Simulation summary

1. rhombohedral RhSn₃PO₄ [R3]: r2SCAN+rVV10 volume 15.1 Å3/atom
2. monoclinic ordered Zr₀.₅Ti₀.₅Te₂ [P2/m]: r2SCAN+rVV10 volume 29.1 Å3/atom
3. hollandite TiO2 [I4/m]: r2SCAN+rVV10 volume 12.7 Å3/atom; vs experiment: TiO2 (P42/mnm): volume 10.38 Å³/atom (diffraction)
4. RbSbS2 [C2/c]: r2SCAN+rVV10 volume 31.6 Å3/atom; vs experiment: RbSbS2 (P1): volume 29.52 Å³/atom (diffraction)
5. orthorhombic LaRh₅Pd₂In₉ [Amm2]: DFT-r2SCAN volume 19.2 Å3/atom
6. rhombohedral ScHO [R3̄m]: DFT-r2SCAN volume 10.1 Å3/atom
7. Na5InS2 [P4/nmm]: r2SCAN+rVV10 volume 23.6 Å3/atom
8. rhombohedral CaInF₃ [R3m]: DFT-r2SCAN volume 17.6 Å3/atom
9. tetragonal Ba₂InO₃F [P4/nmm]: r2SCAN+rVV10 volume 17.1 Å3/atom
10. BaZnGaSn2 [I4mm]: DFT-r2SCAN volume 26.1 Å3/atom
11. tetragonal ordered K₀.₅Li₀.₅BeF₃ [P4₂/n]: r2SCAN+rVV10 volume 14.0 Å3/atom
12. cubic perovskite CsHgF3 [Pm-3m]: DFT-r2SCAN volume 19.3 Å3/atom; vs experiment: volume 19.09 Å³/atom (diffraction)
13. tetragonal Ti₆Ru₅Cu₄ [I4/mmm]: DFT-r2SCAN volume 13.8 Å3/atom
14. monoclinic ZnV₂O₆ [C2]: r2SCAN+rVV10 volume 15.1 Å3/atom
15. monoclinic Rb₂Si₂O₅ [C2/c]: r2SCAN+rVV10 volume 17.0 Å3/atom
16. rhombohedral Tl₂BaSe₂ [R3̄m]: optB88-vdW volume 34.5 Å3/atom